Experiment gives GaP0.5As0.5 (alloy, F-43m) a smallest direct gap of 2.04 eV (polycrystal, 1e+17 carriers per cm³, 300 K, electroreflectance). Calculations on ordered GaP0.5As0.5 [No. 31] ((001) in-plane biaxial strain of +2%) with mBJ yield a calculated lowest direct band-gap energy E_dir of 1.903 eV. With AM05, we obtain for ordered Cd0.5Mg0.5S [No. 160] ((0001) biaxial strain, ε∥ = +1.5%, ε⊥ = 0) a calculated lowest direct band-gap energy E_dir of 1.935 eV. Calculations on Ba2 Nb1 O6 Sc1 [No. 123] ((001) biaxial strain, ε∥ = +1.6%, ε⊥ = 0) with r²SCAN yield a calculated lowest direct band-gap energy E_dir of 1.085 eV. In the lab, CdSe (P63mc) shows a band gap of 1.7 eV (300 K). With HSE06@PBE, we obtain for cadmoselite (cadmium selenide) a calculated lowest direct band-gap energy E_dir of 1.434 eV. Calculations on Ge1 Si5 [No. 51] (-2.4% [010] uniaxial strain) with HSE06@PBE yield a calculated lowest direct band-gap energy E_dir of 0.999 eV. Calculations on SiGe [Cm] with PBEsol+SOC (remark: doubtful: the gap is so narrow that the bands may be crossed or inverted) yield a calculated lowest direct band-gap energy E_dir of 0.172 eV. With PBE0, we obtain for Al3 As2 P1 [No. 156] ((0001) biaxial strain, ε∥ = +1%, ε⊥ = 0) a calculated lowest direct band-gap energy E_dir of 3.530 eV. With r2SCANh, we obtain for rhombohedral AlBiO3 [No. 161] a calculated lowest direct band-gap energy E_dir of 4.072 eV. With PBEsol+U, we obtain for CoSnO3 (cobalt metastannate) [No. 148] a calculated lowest direct band-gap energy E_dir of 1.163 eV. Calculations on Ba1 O6 Pb1 Sn2 [No. 123] with HSE06@PBE yield a calculated lowest direct band-gap energy E_dir of 3.567 eV. With PBE+D3(BJ), we obtain for Cu1 K1 Na2 O2 [No. 107] a calculated lowest direct band-gap energy E_dir of 2.103 eV. Calculations on Ge1 Mg1 O2 [No. 6] with HSE06@PBE yield a calculated lowest direct band-gap energy E_dir of 2.399 eV. Calculations on a two-dimensional (2D) nanosheet of Pb1 Sb2 Se2 Te2 with r²SCAN yield a calculated lowest direct band-gap energy E_dir of 0.173 eV. Experimentally, SnO2 (Pbcn) has a band gap of 3.74 eV (film, optical transmission). Calculations on alpha-PbO2-type tin dioxide [No. 60] (under 8 GPa pressure) with HSEsol yield a calculated lowest direct band-gap energy E_dir of 3.056 eV. Calculations on Ba2 O9 Sr1 Ti3 [No. 6] with r²SCAN yield a calculated lowest direct band-gap energy E_dir of 2.986 eV. With HSE06, we obtain for Lu4 O9 Y2 [No. 146] a calculated lowest direct band-gap energy E_dir of 5.833 eV. As measured, K2SiF6 (Fm-3m) has an optical gap of 9.6 eV (powder, 7.3 K, exciton peak in synchrotron VUV luminescence excitation spectrum). Calculations on hieratite (potassium hexafluorosilicate) with HSE06@PBE yield a calculated lowest direct band-gap energy E_dir of 9.797 eV. As measured, unstrained PbCl2 (orthorhombic, Pnma) has a band gap of 4.88 eV (298 K). With GGA-PBEsol, we obtain for cotunnite (PbCl2) [Pnma] (+1.5% biaxial strain in the (010) plane) a calculated lowest direct band-gap energy E_dir of 3.782 eV. With HSE06@PBE, we obtain for Ge2 Hf1 N4 [No. 160] a calculated lowest direct band-gap energy E_dir of 2.147 eV. With GGA-PBEsol, we obtain for Ba2ZrTiO6 [P4/mmm] (+2.4% uniaxial strain along [100]) a calculated lowest direct band-gap energy E_dir of 2.302 eV. Calculations on a sheet of GeSb2Te4 (+1.5% biaxial strain in its plane) with GGA-PBEsol yield a calculated lowest direct band-gap energy E_dir of 0.477 eV. Calculations on KSnF3 (potassium trifluorostannate(II)) [No. 221] with WC yield a calculated lowest direct band-gap energy E_dir of 1.507 eV. Calculations on ordered Sn0.5Si0.5O2 [No. 65] (-0.8% [100] uniaxial strain) with GW (G0W0@PBE) yield a calculated lowest direct band-gap energy E_dir of 4.224 eV. Calculations on O9 Sn1 Sr3 Ti2 [No. 164] with LDA yield a calculated lowest direct band-gap energy E_dir of 2.749 eV. Calculations on Y4Sc3InN8 [P2/m] (+1% uniaxial strain along [001]) with GGA-PBEsol yield a calculated lowest direct band-gap energy E_dir of 0.319 eV. Calculations on Cd1 Pb3 S4 [No. 166] ((0001) in-plane biaxial strain of +2%) with LDA yield a calculated lowest direct band-gap energy E_dir of 0.302 eV. With SCAN, we obtain for Ba2BiSbO6 [R-3] a calculated lowest direct band-gap energy E_dir of 3.085 eV. Calculations on 2H-AuAlO2 [No. 194] with SCAN yield a calculated lowest direct band-gap energy E_dir of 1.892 eV. With optB88-vdW, we obtain for ordered Ge0.5Sn0.5O2 [No. 5] a calculated lowest direct band-gap energy E_dir of 2.161 eV. Calculations on ZnSiN2 (zinc silicon nitride) [No. 156] (+0.8% [1-100] uniaxial strain) with HSE06@PBE yield a calculated lowest direct band-gap energy E_dir of 2.178 eV. With GW (G0W0@PBE), we obtain for α-quartz beryllium fluoride a calculated lowest direct band-gap energy E_dir of 13.01 eV. With HSE06+D3(BJ), we obtain for ordered AgMg0.5Hg0.5AsS3 [No. 1] (uniaxial [100] strain of +1.5%, laterally clamped) a calculated lowest direct band-gap energy E_dir of 2.537 eV.